compound & symmetry & system & lab value & method & result \\
\hline
Bi2IrFeO6 & P4mm & - & - & DFT (PBE) & magnetic moment per atom 0.5 μB per atom \\
MoWTe$_{4}$ & No. 187 & -0.75% biaxial strain in the (0001) plane & - & GLLB-SC & harmonic mean of the directional hole effective masses 0.531 m_e \\
Co$_{6}$NbTi & No. 123 & - & - & PET-OMat-S (machine-learned potential) & volume 12 Å^3/atom \\
Sn$_{2}$Ge$_{2}$SeTe$_{3}$ & No. 8 & - & - & DFT (PBE) & calculated minimum direct energy gap 0.439 eV \\
GaAlSb2 & P-4m2 & - & - & HSE06@PBE & calculated VBM–CBM gap 0.9 eV \\
Ta$_{2}$O$_{5}$ & No. 65 & -2% biaxial strain in the (100) plane & unstrained Ta2O5 (Amm2): band gap = 4.0 eV (powder, diffuse reflectance) & HSE06@PBE & calculated minimum direct energy gap 4.537 eV \\
Ni$_{2}$HfSi$_{2}$ & No. 139 & +2% uniaxial strain along [001] & - & PW91 & near-Fermi-level density of states (DOS, window half-width ≈ 0.2 eV) 0.567 states/eV per atom \\
LaYO3 & P3m1 & +2.4% biaxial strain in the (0001) plane & - & DFT (PBE) & minimum optical phonon frequency ω$_{min}$ at the Γ point (imaginary modes negative) 111.8 cm^-1; mean high-frequency relative permittivity 4.645; directionally averaged long-wavelength refractive index 2.155; signed birefringence (n$_{ε}$ − n$_{ω}$) -0.026 \\